DFT results

When anti-NiAs-type niobium nitride (ε_biax = +1% in the (0001) plane) is calculated with PET-OMat-S (machine-learned potential), the mean atomic volume is 11.1 A^3/atom. Experimentally, unstrained NbN (P63/mmc) has a volume of 10.55 Å³/atom (diffraction). We ran PBE+D3 on In3GaSe4 (P3m1, trigonal) and found that its direction-averaged hole mass mh (harmonic mean) is 0.123 mₑ. When NaNbSe2 (P63/mmc, hexagonal) (ε_biax = +1.2% in the (0001) plane) is calculated with DFT-r2SCAN, the direction-averaged hole mass mh (harmonic mean) is 0.707 mₑ. We ran MS2 on a two-dimensional (2D) nanosheet of niobium diselenide (NbSe2) and found that its DOS within ~0.2 eV of EF is 0.670 states/eV per atom. When cesium platinide (Cs2Pt) (P63/mmc, hexagonal) is calculated with DFT-HSE06, the theoretical Eg is 2.62 eV. We ran PET-OMat-S (machine-learned potential) on gamma-copper(I) chloride and found that its aggregate compressional wave velocity VP is 3.951 km/s, its S-wave velocity of the polycrystalline material is 1.539 km/s and its θD from the mean sound velocity is 192.2 K. Experiment gives CuCl (F-43m) a longitudinal speed of sound of 3.512 km/s (zincblende, Hill average from single-crystal stiffnesses, ultrasonic pulse), a transverse speed of sound of 1.456 km/s (zincblende, Hill average from single-crystal stiffnesses, ultrasonic pulse) and a Debye temperature of 240 K (sphalerite, 300 K). We ran PBE0@PBE on SnGe3SSe3 (Pm, monoclinic) and found that its theoretical Eg (direct) is 1.734 eV. We ran GFN1-xTB (tight binding) on willemite-II silicon nitride (ε_biax = -1.5% in the (110) plane) and found that its theoretical Eg (direct) is 4.825 eV. Experimentally, unstrained Si3N4 (c (cubic), Fd-3m) has a band gap of 4.8 eV. When Mn2Ag3Ni3 (P-4m2, tetragonal) is calculated with DFT-PBE, the mass per unit volume is 8.905 g/cm3, the mean nearest-neighbour (NN) spacing is 2.665 Å, the lattice constant a is 3.845 Å, the length of lattice vector c is 7.690 Å and the average distance from the Ag site to its 12 nearest neighbors is 2.734 Å. We ran DFT-PBE on Zn2SeTe (Pmc21, orthorhombic) and found that its relative energy E_rel (reference: P3m1 ordering) is -11.14 meV/atom. When Zn2Cl3Br (P3m1, trigonal) is calculated with DFT (LDA) (remark: without LO-TO splitting), the highest phonon wavenumber at q = 0 (without LO–TO splitting) is 288 cm^-1. When ZnTiMoO6 (Cm, monoclinic) is calculated with RPBE, the E_form is -2.18 eV atom⁻¹. We ran PBE+D3(BJ) on WMoSe4 (P-6m2, hexagonal) (ε_biax = -0.75% in the (0001) plane) and found that its mean atomic volume is 19.6 A^3/atom. When NaLiBa2As2 (P-62m, hexagonal) is calculated with CHGNet 0.3.0 (machine-learned potential), the mean atomic volume is 29.1 A^3/atom. When BiSbTe3 (Immm) is calculated with DFT-PBE, the lattice constant a is 4.480 Å, the b-axis length is 6.432 Å, the length of lattice vector c is 23.19 Å, the mass per unit volume is 7.092 g/cm3 and the mean nearest-neighbour (NN) spacing is 3.122 Å. We ran DFT-PBEsol on Ba4Hf3ZrS12 (P-1, triclinic) (-3% strain along [001], no Poisson relaxation) and found that its direction-averaged hole mass mh (harmonic mean) is 0.335 mₑ, its elastic strain energy is 11.24 meV/atom and its uniaxial stress σ (positive in tension) is -5.086 GPa.